With DFT-r2SCAN, we obtain for tetragonal perovskite BTO (remark: doubtful) a c-axis lattice parameter of 4.083 angstrom, a d_min(O–first shell) of 1.845 angstrom and a d_max from O to its first coordination shell of 2.238 angstrom. Experiment gives it a = 3.98, c = 4.01 Å (tetragonal perovskite, 298 K).
Calculations on cesium platinum carbide (Cs₂PtC₂) in P3̄m1, #164 (-1.5% biaxial strain parallel to (101̄0)) with DFT-r2SCAN yield a c-axis lattice parameter of 5.135 angstrom, a D_calc of 5.567 g/cm^3, a mean nearest-neighbour distance of 2.215 angstrom, a d_min(C–first shell) of 1.263 angstrom, a d_max from C to its first coordination shell of 1.263 angstrom and a strain perpendicular to the (101̄0) plane of 1.563 %. Experiment gives unstrained Cs2PtC2 (P-3m1) a = 5.63, c = 5.229 Å (diffraction).